GGA-PBEsol gives KPbF3 [#161] (compare: mixture) a volume in PBEsol of 19.56 Å³ per atom and a formation energy in PBEsol of -2.485 eV per atom.

GGA-PBEsol gives β-MgPd3 (compare: elements) a volume in PBEsol of 14.90 Å³ per atom and a formation energy in PBEsol of -0.459 eV per atom.

GGA-PBEsol gives TiCoB [#189] (compare: mixture) a volume in PBEsol of 9.97 Å³ per atom and a formation energy in PBEsol of -0.775 eV per atom.

GGA-PBEsol predicts that FeBO3 [Pnma] (compare: structure) has a volume in PBEsol of 9.08 Å³ per atom, a formation energy in PBEsol of -1.787 eV per atom and a largest moment on an atom in PBEsol of 3.58 μB. In the lab, FeBO3 (R-3c) shows a volume of 8.95 Å³/atom (diffraction).